Calculated properties

| Compound | Space group | Functional | Isotropic shear modulus [GPa] | E (polycrystalline average) [GPa] | ν (polycrystalline) | Elastic modulus C11 [GPa] | Elastic modulus C12 [GPa] | Elastic modulus C13 [GPa] | experiment |
|---|---|---|---|---|---|---|---|---|---|
| NbIr | P4/mmm | PBEsol | 117 | 307 | 0.319 | 473 | 147 | 211 | Young's modulus = 268 GPa (L1_0) |
| B12Zr | Fm-3m | vdW-DF3-opt2 | 207 | 481 | 0.161 | 440 | 135 | 135 | C11 = 443 GPa (low-temperature measurement), C12 = 129 GPa (low-temperature measurement) |
| Cr3C2 | Pnma | revPBE | 166 | 422 | 0.272 | 470 | 211 | 222 | shear modulus = 182 GPa (polycrystal, ultrasonic interferometry), Young's modulus = 370 GPa (orthorhombic), Poisson's ratio = 0.22 (orthorhombic) |
| Ti2SnC MAX phase | P63/mmc | r²SCAN | 100 | 245 | 0.221 | 280 | 86.8 | 75.6 | shear modulus = 83.9 GPa, Young's modulus = 207.4 GPa, Poisson's ratio = 0.24 |